- Cs₂FeGaS₄ (space group C2), (001)-plane biaxial strain: -3%: SevenNet-l3i5 (machine-learned potential) energy relative to the unstrained cell 4.824 meV/atom, mean in-plane stress, positive in tension -0.860 GPa
- rock-salt InN (space group Fm3̄m): LDA volume 12.4 Å³/atom; vs measured: InN (P63mc): volume 15.39 Å³/atom (diffraction)
- Ag2SnWS6 (space group R3): r2SCAN (remark: doubtful) density of states within about 0.2 eV of the Fermi level 0.188 states/eV per atom
- fluorite-type CoSi2 (space group Fm-3m), -1% biaxial strain in the (001) plane: RPBE lowest optical phonon at the zone centre (negative if imaginary) 308.7 cm⁻¹